Tl3MnCl5 (I4/mcm, No. 140); DFT-PBEsol; wavenumber of the lowest-lying optical phonon at the Brillouin zone centre (negative if imaginary) -36.47 1/cm
MnF2 (P4/nbm, No. 125); DFT-PBEsol; atomic volume 11.5 Å3/atom; vs lab value: MnF2 (P42/mnm): volume = 13.11 Å³/atom (diffraction)
Ca2Ge4Se3S3 (P2/m); DFT (LDA); electron effective mass m* 0.20 m_0
MgHg3Se3Te (P3m1, No. 156), -1.5% biaxial strain in the (11-20) plane; DFT-PBEsol; energy difference ΔE with respect to the unstrained lattice 2.404 meV/atom; direction-averaged in-plane stress σip (positive for tension) -0.854 GPa